With DFT (PBEsol), we obtain for tetragonal AsLiMn in P4/nmm ((001) plane strained biaxially by -0.5%) a maximum site-projected spin moment of 3.321 μB, an energy difference ΔE with respect to the unstrained lattice of 0.377 meV per atom and a half-trace of the in-plane stress tensor (compression negative) of -0.536 GPa. Experimentally, AsLiMn (P4/nmm) has an ordered moment of 3.72 μB (for Mn, at 1.6 K, by neutron diffraction, on a powder).
With SevenNet-l3i5 (machine-learned potential), we obtain for LaAl2Zn2 in P-3m1 a minimum optical phonon frequency ω_min at the Γ point (imaginary modes negative) of 73.67 cm^-1.
With LDA (VWN), we obtain for monoclinic InN3ScY in C2/m (ordered, space group C2/m, 57% unlike pairs) a calculated band gap of 1.1 eV.
Calculations on tetragonal BaCaO6Sn2 in P4/mmm with DFT (r2SCAN) yield a calculated lowest direct band-gap energy E_dir of 2.745 eV.
With DFT (r2SCAN), we obtain for tetragonal BrClCsISn in P4/mmm (uniaxially strained by +2.4% along [100], zero transverse strain) a calculated band gap of 0.4 eV.
Calculations on cubic In2LiPd in Fm-3m with DFT (PBEsol) yield a DOS near EF (about ±0.2 eV) of 0.265 states/eV per atom and an average Fermi velocity of 10.36 10⁵ m/s.
With DFT (r2SCAN), we obtain for monoclinic O8Ti3Zr in P2/m (ε_biax = -3% in the (010) plane, all other strains zero) an energy difference ΔE with respect to the unstrained lattice of 32.84 meV per atom and a half-trace of the in-plane stress tensor (compression negative) of -17.13 GPa.
Calculations on LaPbAlNbO6 in F-43m with LAK yield a DOS near EF (about ±0.2 eV) of 0.540 states/eV per atom.
With DFT (PBE), we obtain for tetragonal AlNb2TaW4 in P4/mmm an incompressibility of 220 GPa.
With PET-OMat-S (machine-learned potential), we obtain for orthorhombic AlAs2CaNa in Pmmm (remark: doubtful: it relaxed to a cell whose proportions differ from the given one's by over 8%) an atomic volume of 29 Å³ per atom.
With DFT (LDA), we obtain for NbMo3S8 in P-6m2 an atomic volume of 17 Å³ per atom.
Calculations on Al5InWO12 in P1 with PET-OMat-S (machine-learned potential) yield an atomic volume of 10 Å³ per atom.
Calculations on K4PbTe3 in I4/mcm with DFT (r2SCAN) yield a calculated lowest direct band-gap energy E_dir of 1.383 eV.
With DFT (PBEsol), we obtain for Na3AgS2 in Ibam (+1% biaxial strain in the (001) plane) an energy difference ΔE with respect to the unstrained lattice of 0.589 meV per atom and a half-trace of the in-plane stress tensor (compression negative) of 0.524 GPa.
With DFT (PBEsol), we obtain for cubic GaSiZn2 in Fm-3m (8 GPa) an atomic volume of 15 Å³ per atom.
Calculations on CaTiO2S in P4/mmm with MACE-MPA-0 (machine-learned potential) yield a Voigt–Reuss–Hill shear modulus of 71.93 GPa, a VRH-averaged elastic modulus E of 181.0 GPa, an elastic stiffness coefficient c11 of 297.3 GPa, an elastic stiffness coefficient c12 of 115.2 GPa, an elastic stiffness coefficient c13 of 44.70 GPa and an elastic stiffness coefficient c33 of 179.4 GPa.
Calculations on trigonal As3In6P2Sb in P3m1 ((0001) plane strained biaxially by +3%) with DFT (r2SCAN) yield a relative change in the (0001) interplanar spacing of -3.042 %.
Calculations on orthorhombic AlMo3Nb3Pt in Pmm2 ((100) plane strained biaxially by -1.5%) with PET-MAD-S 1.6 (machine-learned potential) yield an energy difference ΔE with respect to the unstrained lattice of 9.021 meV per atom and a half-trace of the in-plane stress tensor (compression negative) of -6.069 GPa.
Calculations on theophrastite (H2NiO2) (1 GPa) with rev-vdW-DF2 yield an atomic volume of 7 Å³ per atom. Experiment gives H2NiO2 (P-3m1) at ambient pressure a volume of 7.80 Å³/atom (293 K, diffraction).
With DFT (PBEsol), we obtain for MnFe2Ni9 in P4/mmm (+1.5% biaxial strain in the (001) plane) a unit-cell edge length a of 3.549 Å, a lattice parameter c of 10.31 Å, a density ρ of 8.886 g cm⁻³, a nearest-neighbor distance averaged over all atoms of 2.459 Å, a minimum distance from Mn to its nearest neighbors of 2.495 Å and a maximum first-shell bond length around manganese of 2.509 Å.
With TASK, we obtain for 1T-tin diselenide (strained +5.4% in shear between [1-100] and [0001]) an orientationally averaged effective hole mass (harmonic average) of 0.980 m₀.
Calculations on a freestanding sheet of AsSbSeTe2 with PET-OMAD-S (machine-learned potential) yield a ΔEf of -0.1 eV/atom.
With DFT (PBEsol), we obtain for a freestanding sheet of TaSe2 (tantalum diselenide) (uniaxially strained by -3% along a shortest lattice vector) a DOS near EF (about ±0.2 eV) of 0.790 states/eV per atom, an energy difference ΔE with respect to the unstrained lattice of 10.28 meV per atom and a uniaxial stress (tension positive) of -3.151 N/m.
With PBE0@PBE, we obtain for rhombohedral HfO6Sr4 in R-3c a calculated lowest direct band-gap energy E_dir of 6.119 eV.
Calculations on Li2Mn3VO8 in Cmc21 with PBE+U yield a magnetic moment per atom of 0.9 Bohr magnetons per atom.
With PET-MAD-S 1.6 (machine-learned potential), we obtain for HfZrO4 in P-4m2 an atomic volume of 11 Å³ per atom.
With optB88-vdW, we obtain for a freestanding sheet of PbSe (lead selenide) (in-plane εxx = εyy = +1.2%) an energy difference ΔE with respect to the unstrained lattice of 2.964 meV per atom and an average in-plane stress (tensile positive) of 0.768 N/m.
Calculations on orthorhombic O6ScSr2Ta in Amm2 with MACE-MPA-0 (machine-learned potential) yield a minimum optical phonon frequency ω_min at the Γ point (imaginary modes negative) of 53.53 cm^-1.
With PET-OMat-S (machine-learned potential), we obtain for MgZn3O4 in P3m1 (+2.4% biaxial strain in the (11-20) plane) a minimum optical phonon frequency ω_min at the Γ point (imaginary modes negative) of 71.59 cm^-1.
With DFT (LDA), we obtain for W (tungsten) a DOS near EF (about ±0.2 eV) of 0.475 states/eV per atom, an average Fermi velocity of 8.424 10⁵ m/s, a Voigt–Reuss–Hill shear modulus of 160.7 GPa, a VRH-averaged elastic modulus E of 416.0 GPa, an elastic stiffness coefficient c11 of 569.5 GPa and an elastic stiffness coefficient c12 of 220.6 GPa. In experiments on it, the shear modulus is 160 GPa (isotropic-solid value), the Young's modulus is 400 GPa (bcc), the C11 is 517 GPa (bcc, single crystal) and the C12 is 205 GPa (bcc).
With DFT (r2SCAN), we obtain for a freestanding sheet of GeS2Sb2Te2 (in-plane εxx = εyy = -0.8%) (remark: doubtful) a me* of 0.14 m₀.
Calculations on anatase (titanium dioxide) with DFT (PBEsol) yield a calculated lowest direct band-gap energy E_dir of 2.442 eV. When TiO2 (I41/amd) is measured, the smallest direct gap is 3.5 eV (anatase).